Computed values

| Compound | Space group | Case | Theory | Remark | Result | measured |
|---|---|---|---|---|---|---|
| Na2ScSbS4 | P2/m | - | MS0 | - | average volume per atom 21.5 Å^3/atom | - |
| rock-salt ScSe | Fm-3m | - | rSCAN | - | average volume per atom 20.3 Å^3/atom | volume 20.09 Å³/atom (diffraction) |
| Cd2Mg2SeTe3 | P3m1 | - | TASK | - | calculated direct gap Eg,dir 2.729 eV | - |
| Cd4BeTe5 | Imm2 | - | DFT (r2SCAN) | - | calculated density 5.624 g/cm³; mean nearest-neighbour distance 2.685 Å; lattice parameter a 4.480 Å; length of lattice vector b 22.59 Å; cell length c 6.400 Å; mean Be-site bond distance (CN = 4) 2.521 Å | - |
| cubic strontium titanate | - | - | DFT-PBEsol | doubtful: two programs disagree under PBEsol | min. optical phonon freq. at Γ (imag. as negative) -74.46 1/cm | - |
| Mo3Pd | Pm-3n | - | HSE12s+SOC | - | electronic density of states near the Fermi level (within about 0.2 eV) 0.732 states/eV per atom | - |
| Ta6Ag3Au | Amm2 | - | PET-OMat-S (machine-learned potential) | - | GH 59.67 GPa; E_Hill 159.5 GPa; maximum zone-centre vibrational frequency of the computational cell 175.5 1/cm; ΔE_mix vs. I4/mmm Ta3Au2 and I4/mmm Ta3Ag2 -2.570 meV per atom; νH 0.336; polycrystalline longitudinal sound velocity 4.026 km s⁻¹ | - |
| NiO (nickel oxide) | R-3m | [1-100] axis strained uniaxially by -3% | rigid-ion Morse (force field) | - | average volume per atom 9.1 Å^3/atom | unstrained NiO (Fm-3m): volume 9.12 Å³/atom (diffraction) |